Simulation summary

Experiment gives LaVO4 (P21/c) a bulk modulus of 106 GPa (equation of state). We ran r²SCAN on lanthanum vanadate (LaVO4) (I41/a) and found that its gap slope with pressure is 4.9 meV/GPa, its theoretical gap slope with log volume is -0.66 eV, its theoretical least direct gap slope with log volume is -1.13 eV and its hydrostatic bulk modulus is 135 GPa.
Experiment gives K2Mg(CO3)2 (R-3m) a bulk modulus of 57 GPa (single crystal, synchrotron single-crystal XRD in a diamond-anvil cell). When potassium magnesium carbonate (K2Mg(CO3)2) (R-3m) is calculated with r²SCAN, the gap slope with pressure is -3.2 meV/GPa, the theoretical gap slope with log volume is 0.18 eV, the theoretical least direct gap slope with log volume is 0.18 eV and the hydrostatic bulk modulus is 55.1 GPa.
When Na2TiO3 (C2/c) is calculated with r²SCAN, the gap slope with pressure is 9.4 meV/GPa, the theoretical gap slope with log volume is -0.71 eV, the theoretical least direct gap slope with log volume is -0.95 eV and the hydrostatic bulk modulus is 75.4 GPa.
We ran r2SCAN+rVV10 on Pb3O2(OH)Cl (Pmc21) and found that its gap slope with pressure is -58.2 meV/GPa, its theoretical gap slope with log volume is 1.88 eV, its theoretical least direct gap slope with log volume is 1.82 eV and its hydrostatic bulk modulus is 32.3 GPa.
We ran r²SCAN on AgAsO3 (R-3) and found that its gap slope with pressure is 20.2 meV/GPa, its theoretical gap slope with log volume is -2.50 eV, its theoretical least direct gap slope with log volume is -2.51 eV and its hydrostatic bulk modulus is 124 GPa.
We ran r2SCAN+rVV10 on BaLaAlS4 (P21/m) and found that its gap slope with pressure is -74.2 meV/GPa, its theoretical gap slope with log volume is 3.23 eV, its theoretical least direct gap slope with log volume is 3.80 eV and its hydrostatic bulk modulus is 43.6 GPa.
We ran r2SCAN+U on FeTe6O13 (P-1) and found that its gap slope with pressure is -5.2 meV/GPa, its theoretical gap slope with log volume is 0.24 eV, its log moment slope with log volume is 0.01 and its hydrostatic bulk modulus is 46.1 GPa.
We ran r²SCAN on Ba2CaWO6 (R-3) and found that its gap slope with pressure is 13.4 meV/GPa, its theoretical gap slope with log volume is -1.67 eV, its theoretical least direct gap slope with log volume is -1.67 eV and its hydrostatic bulk modulus is 124 GPa.
When BiCuZrS4 (Imma) is calculated with r²SCAN, the gap slope with pressure is -45.5 meV/GPa, the theoretical gap slope with log volume is 3.20 eV, the theoretical least direct gap slope with log volume is 3.41 eV and the hydrostatic bulk modulus is 70.3 GPa.
We ran r²SCAN on CaLaAgS3 (Cmcm) and found that its gap slope with pressure is -18.0 meV/GPa, its theoretical gap slope with log volume is 0.88 eV, its theoretical least direct gap slope with log volume is 0.30 eV and its hydrostatic bulk modulus is 48.7 GPa.
When Rb3PaSn2S6 (C2/m) is calculated with r2SCAN+rVV10, the gap slope with pressure is -38.0 meV/GPa, the theoretical gap slope with log volume is 1.58 eV, the theoretical least direct gap slope with log volume is 1.41 eV and the hydrostatic bulk modulus is 41.5 GPa.
When cadmium metagermanate ilmenite (R-3) is calculated with r²SCAN, the gap slope with pressure is 43.9 meV/GPa, the theoretical gap slope with log volume is -7.57 eV, the theoretical least direct gap slope with log volume is -7.50 eV and the hydrostatic bulk modulus is 173 GPa.
When AgCuPdF6 (P42nm) is calculated with r²SCAN, the gap slope with pressure is 5.6 meV/GPa, the theoretical gap slope with log volume is -0.56 eV, the log moment slope with log volume is 0.31 and the hydrostatic bulk modulus is 100 GPa.
When MgSc2HfN4 (P2/m) is calculated with r²SCAN, the gap slope with pressure is -9.4 meV/GPa, the theoretical gap slope with log volume is 2.00 eV, the theoretical least direct gap slope with log volume is 2.00 eV and the hydrostatic bulk modulus is 212 GPa.
We ran r2SCAN+rVV10 on C16H20CuN14 (P-1) and found that its gap slope with pressure is -35.6 meV/GPa, its theoretical gap slope with log volume is 0.67 eV, its theoretical least direct gap slope with log volume is -0.06 eV and its hydrostatic bulk modulus is 18.7 GPa.
We ran r²SCAN on thortveitite-type Mg2As2O7 (C2/m) and found that its gap slope with pressure is 46.9 meV/GPa, its theoretical gap slope with log volume is -5.35 eV, its theoretical least direct gap slope with log volume is -5.35 eV and its hydrostatic bulk modulus is 114 GPa.
When Y4NiMn3O12 (P-1) is calculated with r2SCAN+U, the gap slope with pressure is -17.9 meV/GPa, the theoretical gap slope with log volume is 3.30 eV, the theoretical least direct gap slope with log volume is 2.47 eV, the log moment slope with log volume is 0.19 and the hydrostatic bulk modulus is 184 GPa.
Experimentally, WSe2 (P63/mmc) has a bulk modulus of 72 GPa. When tungsten diselenide (WSe2) (P-6m2) is calculated with r2SCAN+rVV10, the gap slope with pressure is -112 meV/GPa, the theoretical gap slope with log volume is 3.23 eV, the theoretical least direct gap slope with log volume is -1.03 eV and the hydrostatic bulk modulus is 28.9 GPa.
When Bi10O12(SeO4)3 (C2) is calculated with r²SCAN, the gap slope with pressure is -24.7 meV/GPa, the theoretical gap slope with log volume is 1.60 eV, the theoretical least direct gap slope with log volume is 1.31 eV and the hydrostatic bulk modulus is 65.0 GPa.
We ran r2SCAN+rVV10 on SrAuSbTe3 (P21/m) and found that its gap slope with pressure is 60.4 meV/GPa, its theoretical gap slope with log volume is -2.20 eV, its theoretical least direct gap slope with log volume is -3.29 eV and its hydrostatic bulk modulus is 36.4 GPa.
When C3H6N2O4 (P21/c) is calculated with r2SCAN+rVV10, the gap slope with pressure is -80.2 meV/GPa, the theoretical gap slope with log volume is 1.15 eV, the theoretical least direct gap slope with log volume is 1.10 eV and the hydrostatic bulk modulus is 14.3 GPa.
When Sr4Rh2HfO9 (P321) is calculated with r²SCAN, the gap slope with pressure is 9.5 meV/GPa, the theoretical gap slope with log volume is -1.05 eV, the theoretical least direct gap slope with log volume is -0.98 eV and the hydrostatic bulk modulus is 110 GPa.
When K3Eu(PO4)2 (P21/m) is calculated with r²SCAN, the gap slope with pressure is 22.7 meV/GPa, the theoretical gap slope with log volume is -1.26 eV, the theoretical least direct gap slope with log volume is -1.39 eV, the log moment slope with log volume is 0.12 and the hydrostatic bulk modulus is 55.3 GPa.
When Fr6SnCl8 (R-3) is calculated with r2SCAN+rVV10, the gap slope with pressure is -9.0 meV/GPa, the theoretical gap slope with log volume is 0.15 eV, the theoretical least direct gap slope with log volume is 0.17 eV and the hydrostatic bulk modulus is 17.0 GPa.
We ran r²SCAN on Cu2GaBSe4 (I-4) and found that its gap slope with pressure is 72.8 meV/GPa, its theoretical gap slope with log volume is -5.93 eV, its theoretical least direct gap slope with log volume is -5.93 eV and its hydrostatic bulk modulus is 81.5 GPa.
When BaLaAuTeS2 (Cmcm) is calculated with r2SCAN+rVV10, the gap slope with pressure is 43.1 meV/GPa, the theoretical gap slope with log volume is -1.64 eV, the theoretical least direct gap slope with log volume is -1.69 eV and the hydrostatic bulk modulus is 38.0 GPa.
We ran r2SCAN+rVV10 on lithium yttrium borohydride (LiY(BH4)4) (P-42m) and found that its gap slope with pressure is -131 meV/GPa, its theoretical gap slope with log volume is 1.47 eV, its theoretical least direct gap slope with log volume is 1.51 eV and its hydrostatic bulk modulus is 11.2 GPa.
We ran r²SCAN on Sm3CoAlS7 (P63) (remark: 4f levels left out; 4f moments left out) and found that its gap slope with pressure is -48.3 meV/GPa, its theoretical gap slope with log volume is 3.16 eV, its theoretical least direct gap slope with log volume is 3.17 eV, its log moment slope with log volume is -0.01 and its hydrostatic bulk modulus is 65.5 GPa.
When Ca3SeF3 (R-3) is calculated with r²SCAN, the gap slope with pressure is 23.7 meV/GPa, the theoretical gap slope with log volume is -1.36 eV, the theoretical least direct gap slope with log volume is -1.37 eV and the hydrostatic bulk modulus is 57.5 GPa.
We ran r2SCAN+U on kieserite-type NiSeO4·H2O and found that its gap slope with pressure is 14.7 meV/GPa, its theoretical gap slope with log volume is -0.82 eV, its theoretical least direct gap slope with log volume is -1.41 eV, its log moment slope with log volume is 0.00 and its hydrostatic bulk modulus is 56.1 GPa.
We ran r²SCAN on LaBiO2S (P3m1) and found that its gap slope with pressure is -7.5 meV/GPa, its theoretical gap slope with log volume is 0.78 eV, its theoretical least direct gap slope with log volume is -1.58 eV and its hydrostatic bulk modulus is 104 GPa.
We ran r2SCAN+U on MnIn2F6 (P-1) and found that its gap slope with pressure is 49.3 meV/GPa, its theoretical gap slope with log volume is -2.68 eV, its theoretical least direct gap slope with log volume is -2.27 eV, its log moment slope with log volume is 0.00 and its hydrostatic bulk modulus is 54.5 GPa.